Computed values

| Formula | Space group | Case | measured | Functional | Remark | Static dielectric constant κ |
|---|---|---|---|---|---|---|
| ZnSiN2 (zinc silicon nitride) | I-42d | -2% biaxial strain in the (110) plane | - | DFT (PBEsol) | - | 9.3 |
| SrV2O6 (strontium metavanadate) | C2/m | at 4 GPa | - | r2SCAN meta-GGA | - | 22.4 |
| MgCd2HgS4 | Pm | -1.2% uniaxial strain along [001] | - | r2SCAN meta-GGA | - | 10.1 |
| Pb3S2Cl2 | C2/m | - | - | DFT (PBEsol) | - | 34.3 |
| Al4GeHfO10 | Amm2 | - | - | DFT (PBEsol) | - | 14.7 |
| Y2In2GaN5 | R-3m | on the lattice of Sc2In2GaN5 | - | DFT (PBEsol) | - | 27.9 |
| orthorhombic copper zinc silicon sulfide | - | +1.5% uniaxial strain along [001] | - | r2SCAN meta-GGA | - | 8.9 |
| CaLaLiS3 | C2/m | - | - | r2SCAN meta-GGA | - | 16.0 |
| K2Li2PtO4 | C2/m | - | - | DFT (PBEsol) | - | 10.1 |
| BeZn3S4 | P-43m | - | - | PBEsol+D3(BJ) | - | 8.4 |
| Mg2SnSiN4 | I-42m | -3% uniaxial strain along [100] | - | r2SCAN+D3(BJ) | - | 8.8 |
| Ag2SiS3 | Cc | -3% uniaxial strain along [010], other dimensions held | - | DFT (PBEsol) | - | 10.1 |
| Mg2Zn2STe3 | Cm | - | - | r2SCAN meta-GGA | - | 9.1 |
| Cs2PdH4 | P42/mnm | +2.4% uniaxial strain along [001] | - | r2SCAN meta-GGA | - | 5.8 |
| Ba2BiInS5 | Cmc21 | - | - | DFT (PBEsol) | - | 21.8 |
| CsKYInCl6 | R3 | - | - | r2SCAN meta-GGA | - | 11.0 |
| MgV2O6 (magnesium metavanadate) | C2/m | -0.8% biaxial strain in the (001) plane | - | DFT (PBEsol) | doubtful: this method may have relaxed the cell to another structure than the given one | 11.4 |
| KAuF6 | R-3 | - | - | r2SCAN meta-GGA | - | 5.1 |
| LiAgSO4 | I-4 | - | - | r2SCAN+D3(BJ) | - | 5.4 |
| GeO2 | Pna21 | +1% uniaxial strain along [100], other dimensions held | unstrained GeO2 (P42/mnm): static permittivity = 14.5 (single crystal, in the basal plane, infrared reflectance) | DFT (PBEsol) | - | 5.4 |
| SnS2 (tin disulfide) | Pna21 | - | SnS2 (P-3m1): static permittivity = 17.8 (in the basal plane, infrared reflectivity) | DFT (PBEsol) | - | 10.4 |
| Ba2CdF6 | P-3m1 | - | - | r2SCAN+D4 | - | 26.2 |
| KBrI2 | P63/mmc | - | - | r2SCAN meta-GGA | - | 7.7 |
| Mg4TaNbN6 | Cm | +2.4% biaxial strain in the (100) plane | - | DFT (PBEsol) | - | 10.7 |